{"compound": "tetragonal ReMnCa3Se7", "space_group": "I4mm", "method": "PBEsol", "ΔH_f [eV atom⁻¹]": -0.82}
{"compound": "WMoO6", "space_group": "Cmm2", "method": "PBE", "ΔH_f [eV atom⁻¹]": -2.07}
{"compound": "rhombohedral CoTi", "space_group": "R-3m", "method": "LAK", "remark": "doubtful: it includes the strain energy of another functional's geometry", "ΔH_f [eV atom⁻¹]": 0.22, "experiment": "CoTi (Pm-3m): formation enthalpy = -82.6 kJ/mol (298 K, direct synthesis calorimetry)"}
{"compound": "cubic Sr2NaO6Br", "space_group": "Fm-3m", "method": "PBE", "remark": "doubtful: it includes the strain energy of another functional's geometry", "ΔH_f [eV atom⁻¹]": -1.28}
{"compound": "hexagonal FeHfGe", "space_group": "P-62m", "method": "PBE", "remark": "doubtful: it includes the strain energy of another functional's geometry", "ΔH_f [eV atom⁻¹]": -0.46}
{"compound": "β-tridymite silica", "space_group": "P63/mmc", "method": "PBE", "ΔH_f [eV atom⁻¹]": -2.80, "experiment": "SiO2 (α): formation enthalpy = -910.86 kJ/mol, or -3.1468 eV/atom (298 K)"}
{"compound": "HfZr5N6", "space_group": "P-6m2", "method": "PBE", "ΔH_f [eV atom⁻¹]": -1.91}
{"compound": "monoclinic Co2HgO3", "space_group": "Cm", "method": "PBE", "ΔH_f [eV atom⁻¹]": -0.55}
{"compound": "K2Au2I3Cl3", "space_group": "Fmm2", "method": "PET-MAD-S 1.6+D3(BJ) (machine-learned potential)", "ΔH_f [eV atom⁻¹]": -1.08}
{"compound": "SnSi7C8", "space_group": "Cm", "method": "MACE-MPA-0+D3(BJ) (machine-learned potential)", "ΔH_f [eV atom⁻¹]": -0.16}
{"compound": "trigonal AuAg2Br3", "space_group": "P-3m1", "method": "PBEsol", "ΔH_f [eV atom⁻¹]": -0.19}
{"compound": "AgBiNF", "space_group": "P3m1", "method": "LDA", "remark": "doubtful: it includes the strain energy of another functional's geometry", "ΔH_f [eV atom⁻¹]": -0.23}